Simulation summary

cubic SnOsVLi (space group F-43m, no. 216); HSE06; cell volume per atom 14.6 Å3/atom
tetragonal LiBGeS4 (space group I-4, no. 82); PET-MAD-S 1.6 (machine-learned potential); cell volume per atom 19.2 Å3/atom
orthorhombic ordered CuInSe1.75S0.25 (space group Imm2, no. 44), uniaxial [010] strain of -3.6%; PBEsol; cell volume per atom 23.4 Å3/atom
tetragonal VCu2NaSe4 (space group P-42m, no. 111); MACE-MPA-0 (machine-learned potential); cell volume per atom 28.4 Å3/atom
MgZrPd2 (space group Cmmm), +3% biaxial strain in the (100) plane; PET-OMAD-S (machine-learned potential) (remark: doubtful: it relaxed to a cell whose proportions differ from the given one's by over 8%); cell volume per atom 17.5 Å3/atom
orthorhombic PbPt10Si (space group Pmmm, no. 47); PET-MAD-S 1.6 (machine-learned potential); cell volume per atom 15.8 Å3/atom
tetragonal BSb (space group P42/mnm, no. 136); PBEsol; cell volume per atom 18.7 Å3/atom
trigonal Cr2FeSrO8 (space group P-3m1, no. 164); r2SCAN; cell volume per atom 14.2 Å3/atom
W2Mo2P5As3 (space group Cm), at 3 GPa; r2SCAN; cell volume per atom 15.4 Å3/atom
orthorhombic CaZrO3 (space group Pnma), at 12 GPa; HSE06; cell volume per atom 12.1 Å3/atom; vs lab value: CaZrO3 (Pnma) at ambient pressure: volume = 12.87 Å³/atom (diffraction)
tetragonal ordered Cs0.5K0.5CuC2 (space group P4/mmm, no. 123); PBEsol; cell volume per atom 25.3 Å3/atom
tetragonal Pd8Zr (space group I4/mmm, no. 139), under an applied pressure of 4 GPa; EAM (force field); cell volume per atom 15.4 Å3/atom